First-principles data

AlSe (space group No. 12) / rev-vdW-DF2 / cell volume per atom 26 Å³/atom
cubic CsCdBr3 / PBE+D3(BJ) / cell volume per atom 34 Å³/atom [measured: volume = 30.28 Å³/atom (diffraction)]
TiNbC2 (space group No. 123) / DFT (PBEsol) / cell volume per atom 10 Å³/atom
Ta3Ga2 (space group P4/mbm) / DFT (PBEsol) / cell volume per atom 16 Å³/atom
Nb2O5 (space group Pmmn) / r2SCAN+rVV10 / cell volume per atom 14 Å³/atom [measured: Nb2O5 (C2/c): volume = 11.91 Å³/atom (diffraction)]
M-type YTaO4 / r2SCAN+D3(BJ)-ATM / cell volume per atom 12 Å³/atom [measured: YTaO4 (P2/c): volume = 12.22 Å³/atom (diffraction)]
HfZr5C2N4 (space group No. 6) / PET-OMat-S (machine-learned potential) / cell volume per atom 12 Å³/atom
GaAlBAs3 (space group P3m1) / PET-OMat-S (machine-learned potential) / cell volume per atom 20 Å³/atom
BAs (space group P63/mmc) / rev-vdW-DF2 / cell volume per atom 18 Å³/atom [measured: BAs (F-43m): volume = 13.63 Å³/atom (diffraction)]
LaNi4Pt (space group No. 65) / DFT (PBEsol) / cell volume per atom 15 Å³/atom
GeSi2O6 (space group No. 5) / SevenNet-l3i5 (machine-learned potential) / cell volume per atom 14 Å³/atom
CoPt2Si6 (space group No. 71) / DFT (PBEsol) / cell volume per atom 15 Å³/atom
Ge4SSe3 (space group No. 6) / rVV10 / cell volume per atom 24 Å³/atom
Si2CO2 (space group I-4m2) / PBE+D3(BJ) / cell volume per atom 11 Å³/atom
RhCo (space group No. 38) / MACE-MPA-0 (machine-learned potential) / cell volume per atom 13 Å³/atom
Al3GaP2As2 (space group Pm) / vdW-DF / cell volume per atom 23 Å³/atom